{"compound": "PbSnCu4Te6", "space_group": "Cm", "method": "DFT (r2SCAN)", "density of states within about 0.4 eV of the Fermi energy [states/eV per atom]": 0.351}
{"compound": "Pb5SSe2Te2", "space_group": "R-3m", "method": "DFT (PBEsol)", "elastic stiffness constant C33 [GPa]": 71.79, "elastic stiffness constant C44 [GPa]": 47.23, "ν_VRH": 0.260, "aggregate compressional wave velocity V_P [km s⁻¹]": 3.293, "transverse sound velocity v_t of the polycrystalline aggregate [km s⁻¹]": 1.875, "Θ_D (elastic) [K]": 200.3}
{"compound": "Ag2Ti2ScIn", "space_group": "I4mm", "method": "HISS", "calculated E_g [eV]": 0.0}
{"compound": "Zn3Ir3Mg2", "space_group": "Amm2", "method": "hybrid DFT (HSE06)", "calculated E_g [eV]": 0.0}
{"compound": "SnAuLa", "space_group": "P6_3mc", "system": "biaxially strained by -1% in the (0001) plane", "method": "vdW-DF", "remark": "doubtful: the average over energy may be far from the value at the Fermi level itself, and can even change the other way", "density of states within about 0.2 eV of the Fermi energy [states/eV per atom]": 0.283}
{"compound": "GeHfO4", "space_group": "Cmmm", "method": "DFT (r2SCAN)", "remark": "without LO-TO splitting", "highest phonon wavenumber at q = 0 (without LO–TO splitting) [cm-1]": 820}
{"compound": "YMnSi", "space_group": "P4/nmm", "method": "DFT (r2SCAN)", "a-axis length [angstrom]": 3.904, "c-axis length [angstrom]": 7.292, "crystallographic density D_x [g cm⁻³]": 5.138, "average nearest-neighbor distance [angstrom]": 2.608, "expt.": "a = 3.978, c = 7.152 Å (powder X-ray diffraction)"}
{"compound": "Sn2Pb3Se2Te3", "space_group": "R3m", "method": "DFT (PBEsol)", "shear modulus (VRH average) [GPa]": 29.29, "E_VRH [GPa]": 73.23, "elastic stiffness constant C11 [GPa]": 86.42, "elastic stiffness constant C12 [GPa]": 22.88, "elastic stiffness constant C13 [GPa]": 37.74, "elastic stiffness constant C33 [GPa]": 70.25}
{"compound": "HgAg2GeSe3Te", "space_group": "Cm", "system": "1 GPa", "method": "r2SCAN+SOC", "mean atomic volume [Å3/atom]": 27}
{"compound": "PtAlO4", "space_group": "Cmmm", "method": "DFT (r2SCAN)", "ΔH_f [eV/atom]": -1.7}
{"compound": "Al2SeS", "space_group": "P3m1", "system": "on the lattice of Ga2SeS", "method": "DD-PBE0", "calculated direct band gap [eV]": 3.415}
{"compound": "ZnCdCa2Se4", "space_group": "Amm2", "method": "RS-DDH", "calculated direct band gap [eV]": 2.980}
{"compound": "Fe3N", "space_group": "P6_322", "method": "optB86b-vdW", "net spin moment [Bohr magnetons per atom]": 1.5, "expt.": "saturation moment per atom = 1.5 μB (spontaneous magnetisation)"}
{"compound": "PtRb2Se2", "space_group": "Immm", "system": "biaxially strained by +2.4% in the (100) plane", "method": "SOGGA", "strain energy [meV per atom]": 5.188, "direction-averaged in-plane stress σ_ip (positive for tension) [GPa]": 1.210}
{"compound": "RuSF", "space_group": "P3m1", "method": "r2SCAN+SOC", "calculated E_g [eV]": 0.0}
{"compound": "YInO3", "space_group": "Cm", "method": "hybrid DFT (HSE06)", "remark": "doubtful: it includes the strain energy of another functional's geometry", "ΔH_mix relative to Y2O3 (C2/m) and In2O3 (C2/m) [meV per atom]": 11.54}